crystal & symmetry & system & theory & result & observed \\
\hline
Zn2TeO5 & P2_1 & wavelength: 193, thickness: 1200, diameter: 40, bias: 3, gap: HSE06, bands: semilocal & a photodiode's simulation (drift-diffusion, with HSE06's gap and AMSET on r2SCAN's bands) & photodiode bandwidth 9.03 GHz; quantum efficiency at 193 nm 100 %; bandwidth-efficiency product 9.03 GHz; saturation current density 1078.2 A/cm² & - \\
cheremnykhite (Pb3Zn3V2TeO14) & - & - & hybrid DFT (HSE06) & volume 14.8 Å³/atom & volume 14.47 Å³/atom (293 K, diffraction) \\
CaMn4O8 & P-1 & - & r2SCAN+U & net moment 0.00 μB/atom & - \\
CsNa2AsO4 & I-42m & - & DFT (r2SCAN) & density 3.94 g/cm³; energy above competing phases 29 meV/atom; cohesive energy 3.98 eV/atom & - \\
CaLaCoNbO6 & Pc & - & DFT (r2SCAN) & volume 12.3 Å³/atom & - \\
Ba5Nb2O9(O2) & C2/c & - & hybrid DFT (HSE06) & energy of formation -2.79 eV/atom & - \\
CuHgTeI & Pmma & - & DFT (r2SCAN) & calculated band gap 1.14 eV & - \\
Ag2MgSiSe3S & Cm & - & DFT (r2SCAN) & density 4.60 g/cm³; energy above competing phases 54 meV/atom; cohesive energy 3.47 eV/atom & - \\
Pd5Se8 & F-43m & - & DFT (r2SCAN) & mean ε2 of the transitions between bands from 800 to 2500 nm 27.2; mean absorption of a small sphere in water from 700 to 1350 nm 4.2 μm² per μm³; mean absorption of a small sphere in water from 400 to 700 nm 16.3 μm² per μm³ & - \\
Fe9Ti7O24 & P1 & - & derived from displacements and Berry phases for the dielectric response (r2SCAN+U) & mean frequency of the polar vibrations 278 cm⁻¹ & - \\
La2NiOsO6 & R-3 & - & DFT (r2SCAN) & shear modulus 67 GPa; Young's modulus 179 GPa & - \\
NbAl2 & Pnma & - & DFT (r2SCAN) & shear modulus 96 GPa; Young's modulus 233 GPa & - \\
HfZrN2 & R-3m & (10-14) surface & DFT (r2SCAN) & work function 2.10 eV & - \\
ZnPbBiSb & R3m & - & r2SCAN+rVV10 & density 7.42 g/cm³; energy above competing phases 129 meV/atom; cohesive energy 2.43 eV/atom; states at Fermi level 0.19 per eV per atom & - \\
La5Si2Bi2 & Cmce & - & r2SCAN+rVV10 & energy of formation -0.97 eV/atom & - \\
ruarsite (RuAsS) & - & - & a thermal average over PBEsol's bands (fitted to HSE06's, with spin-orbit coupling) & holes' conductivity mass on HSE06's bands 0.864 mₑ & - \\